Simulation summary

With DFT-PBEsol, we obtain for fluorite-type SnO$_2$ an incompressibility of 180 GPa. When SnO2 (P42/mnm) is measured, the bulk modulus is 212.3 GPa (single crystal, 298 K, ultrasonic pulse superposition).
With DFT-PBEsol, we obtain for tetragonal Hf$_2$SnSiO$_8$ in I-4m2 an incompressibility of 208 GPa.
With DFT-PBE, we obtain for trigonal ordered Sn$_{0.2}$Si$_{0.8}$C in P3m1 an incompressibility of 188 GPa.
With DFT-PBE, we obtain for tetragonal Fe in I4/mmm an incompressibility of 192 GPa. In the lab, Fe (Im-3m) shows a bulk modulus of 168.3 GPa (isothermal).
Calculations on hexagonal LaPtSb in P-6m2 with DFT-PBEsol yield an incompressibility of 97 GPa.
Calculations on cubic ZnWO$_4$ in F-43m (on the lattice of ZnTeO4) with DFT-PBEsol yield an incompressibility of 62 GPa. Experiment gives ZnWO4 (wolframite, P2/c) a bulk modulus of 145 GPa (powder, high-pressure x-ray diffraction).
With DFT-PBEsol, we obtain for cubic Li$_2$InMg in Fm-3m (at 2 GPa) an incompressibility of 42 GPa.
Calculations on orthorhombic BaZrTi$_2$O$_7$ in Imma with SevenNet-0 (machine-learned potential) yield an incompressibility of 159 GPa.